DFT results

formula	space group	system	theory	result	experimental value
Cu$_{2}$GaO$_{4}$Sc	C2/m	at the lattice parameters of ScCu$_{2}$AlO$_{4}$	GGA-PBEsol	mean distance to the nearest neighbour 1.859 Å; mean distance from the Ga site to its 6 nearest neighbours 1.984 Å	-
C$_{2}$Se$_{2}$Zn	Pc	-	GGA-PBEsol	volume 15.1 Å³ per atom	-
rutile GeO$_{2}$	P4$_{2}$/mnm	pressurized to 8 GPa	DFT-LDA	static permittivity 12.1	GeO2 (P42/mnm) at ambient pressure: static permittivity 14.5 (single crystal, in the basal plane, infrared reflectance)
ordered Sn$_{0.25}$Si$_{0.75}$	P-4m2	+2% (110) biaxial strain, out-of-plane dimension fixed	HSE06 hybrid DFT	calculated band gap 0.75 eV	-